Computed values

When CoCu5 in C2/m (on the lattice of CoNi5) is calculated with GGA-PBEsol, the magnetic moment is 0.18 μB/atom.
When La3Ni2O7 in I4/mmm is calculated with GGA-PBEsol, the mean density of states in a window of roughly ±0.4 eV centred on EF is 0.234 states/eV per atom, the electron spin polarization in an energy window around EF is -16.12 % and the largest local magnetic moment (spin contribution) is 0.250 μB. In the lab, La3Ni2O7 (Cmcm) shows an ordered moment of 0.66 μB (powder, for Ni, 4 K, muon spin rotation).
When ScAuAg in P4/mmm is calculated with GGA-PBEsol, the bulk modulus B is 122 GPa.
When LuNiAl2 in #63 (in the LuNiIn2 lattice) is calculated with GGA-PBEsol, the calculated VBM–CBM gap is 0.00 eV.
We ran HSE on Au2HgSiSe4 in #31 and found that its calculated minimum vertical band gap is 1.560 eV and its median energy of optical excitations is 5.013 eV.
We ran MACE-MPA-0 (machine-learned potential) on IrSbTe in #31 and found that its softest optical mode frequency at q = 0 (negative if unstable) is 79.19 cm⁻¹.
We ran GGA-PBEsol on InGaS3 in #194 and found that its V/N is 20.9 Å³/atom.
When SnAs2O7 in #176 is calculated with r²SCAN, the formation energy is -1.46 eV/atom.
We ran r²SCAN on TiSn2 in #70 (in the MoSn2 lattice) and found that its bulk modulus B is 104 GPa.
We ran DFT-LDA on V5Te8 in #12 and found that its mean density of states in a window of roughly ±0.4 eV centred on EF is 0.823 states/eV per atom, its electron spin polarization in an energy window around EF is 31.04 % and its largest local magnetic moment (spin contribution) is 1.715 μB.
We ran DFT-LDA on Ba2WInO6 in #225 (in the Ba2WAlO6 lattice) and found that its mean density of states in a window of roughly ±0.2 eV centred on EF is 0.683 states/eV per atom.
When PdPtNiGa in P4/nmm is calculated with MACE-MPA-0 (machine-learned potential), the softest optical mode frequency at q = 0 (negative if unstable) is 75.32 cm⁻¹.
When In2AlF6 in #12 is calculated with GGA-PBEsol, the formation energy is -2.65 eV/atom.
When KAlSeTe in #4 is calculated with r²SCAN, the V/N is 32.3 Å³/atom.
When VPd2 in #71 is calculated with GGA-PBEsol, the mean density of states in a window of roughly ±0.2 eV centred on EF is 0.814 states/eV per atom and the Fermi velocity averaged over the Fermi surface is 4.071 10⁵ m/s.
We ran r²SCAN on PbCl2F in #139 and found that its V/N is 32.4 Å³/atom.
We ran WC on VPt in #221 (in the TiPt lattice) and found that its power reflection coefficient at 589 nm is 51.19 %, its n at 589 nm is 1.597, its optical extinction coefficient at a wavelength of 589 nm is 2.518, its n at 193 nm is 1.572 and its optical extinction coefficient at a wavelength of 193 nm is 1.919.
When VMo3 in Fm-3m (at 5 GPa) is calculated with GGA-PBEsol, the mean density of states in a window of roughly ±0.2 eV centred on EF is 0.526 states/eV per atom and the Fermi velocity averaged over the Fermi surface is 6.510 10⁵ m/s.
We ran rev-vdW-DF2 on PbB2F8 in #164 and found that its formation energy is -2.81 eV/atom.
When Ti4Rh4Bi3As in #215 is calculated with revTPSS, the formation energy is -0.54 eV/atom.
When W5Co in #65 is calculated with GGA-PBEsol, the magnetic moment is 0.26 μB/atom.
When C4H20Cl6Ir2O6 in P-1 (+0.8% biaxial strain in the (001) plane) is calculated with HSE06+D3(BJ), the calculated VBM–CBM gap is 3.75 eV.
We ran r²SCAN on Ir3Rh2 in #139 and found that its V/N is 14.1 Å³/atom.
When SrMgAg5 in #119 (+0.5% biaxial strain parallel to (001)) is calculated with r²SCAN, the mean density of states in a window of roughly ±0.2 eV centred on EF is 0.365 states/eV per atom, the elastic strain energy is 0.387 meV atom⁻¹ and the mean biaxial stress (tension positive) is 0.623 GPa.